Simulation summary

formula	space group	case	method	remark	result	experiment
Pd2CoNiO4	P2/m	-	LDA	doubtful: it includes the strain energy of another functional's geometry	formation enthalpy -1.09 eV per atom	-
hexagonal ErPt5 intermetallic	P6/mmm, hexagonal	-2.4% strain along [11-20], no Poisson relaxation	MACE-MPA-0 (machine-learned potential)	-	energy relative to the unstrained structure 9.944 meV atom⁻¹; uniaxial stress (tension positive) -7.572 GPa	-
tetragonal Ti2CoAl intermetallic	P4/mmm, tetragonal	-	MACE-MPA-0 (machine-learned potential)	-	formation enthalpy -0.30 eV per atom	-
Pt2CoNiSi4	Pm	-	LDA	doubtful: it includes the strain energy of another functional's geometry	formation enthalpy -0.64 eV per atom	-
WMoO6	-	sheet, -2.4% uniaxial strain along a shortest lattice vector	MACE-MPA-0 (machine-learned potential)	-	energy relative to the unstrained structure 5.052 meV atom⁻¹; uniaxial membrane stress (negative in compression) -3.646 N/m	-
cubic Mo6AlGe (molybdenum aluminum germanide)	Pm-3, cubic	-	LDA	-	formation enthalpy -0.25 eV per atom	-
L12 Fe3Ga	Pm-3m, cubic	-	r2SCAN	-	DOS near EF (about ±0.2 eV) 0.389 states/eV per atom; Fermi-surface average of vF 3.622 10⁵ m/s; spin polarization near the Fermi level -41.77 %; maximum local spin moment 2.597 Bohr magnetons	Fe3Ga (Fm-3m): ordered moment 2.5 μB (for Fe)
anatase hafnium dioxide	I4_1/amd, tetragonal	-	PBE0@PBE	-	calculated electronic band gap 7.02 eV	HfO2 (phase not stated): band gap 5.8 eV
monoclinic Ga6PNAs3Sb	Cm, monoclinic	under biaxial strain of -0.5% in the (010) plane	PBEsol	-	DOS near EF (about ±0.4 eV) 0.087 states/eV per atom	-
rhombohedral Ca3ZnO4 (calcium zinc oxide)	R-3m, rhombohedral	-	rigid-ion Morse (force field)	-	atomic volume 12.4 A^3/atom	-
trigonal Cd3MnAs2I2	P3m1, trigonal	-	PBEsol	-	formation enthalpy -0.13 eV per atom	-
β-gallium monosulfide	P6_3/mmc, hexagonal	-	PBE+D3(BJ)	-	a 3.606 Å; unit-cell edge length c 15.46 Å; ρ_calc 3.884 g/cm^3; mean nearest-neighbor separation 2.355 Å; distance from gallium to the closest atom in its first coordination shell 2.355 Å; maximum first-shell bond length around gallium 2.455 Å	a = 3.57, c = 15.4 Å (hexagonal), density 3.8 g/cm³
BaMnO3	R3m	+4.5% biaxial strain in the (0001) plane, other dimensions held	optB88-vdW	doubtful	CBM effective mass 4.09 mₑ	-
G-phase Ti6Ni16Ge7	-	under biaxial strain of +3.6% in the (110) plane	PBEsol	-	atomic volume 12.8 A^3/atom	-
orthorhombic Ag2CuSn intermetallic	Pmn2_1, orthorhombic	under biaxial strain of -3.6% in the (001) plane	PBE	-	atomic volume 17.9 A^3/atom	-
rhombohedral La2ScAlO6 (lanthanum scandium aluminum oxide)	R-3, rhombohedral	cell parameters taken from La2LuAlO6	HSE06	-	calculated smallest direct gap 6.185 eV	-
α-NaAlO2	R-3m	-1% uniaxial strain along [1-100]	PBE	without LO-TO splitting	maximum zone-center phonon frequency (no LO-TO splitting) 656 cm-1	-
colquiriite-type LiCaGaF6	-	-	LDA	doubtful: it includes the strain energy of another functional's geometry	formation enthalpy -3.36 eV per atom	-
alpha′-NaV2O5	-	-	HSE06	-	net magnetization 0.12 μB per atom	-
tetragonal Li2SrGeS4	I-42m, tetragonal	under biaxial strain of -0.8% in the (001) plane	GLLB-SC	-	CBM effective mass 0.46 mₑ	-
shandite-type Ni3Sn2S2	-	-	PBEsol	-	DOS near EF (about ±0.2 eV) 0.504 states/eV per atom	-
rhombohedral ordered Mg0.5Zn0.5Te	R3m, rhombohedral	-	PBEsol	-	atomic volume 30.5 A^3/atom	-
tetragonal Ni4BC	I422, tetragonal	-	TPSS	-	DOS near EF (about ±0.2 eV) 0.534 states/eV per atom	-
BaCu2As2	I4/mmm	-	optB88-vdW	-	atomic volume 21.1 A^3/atom	-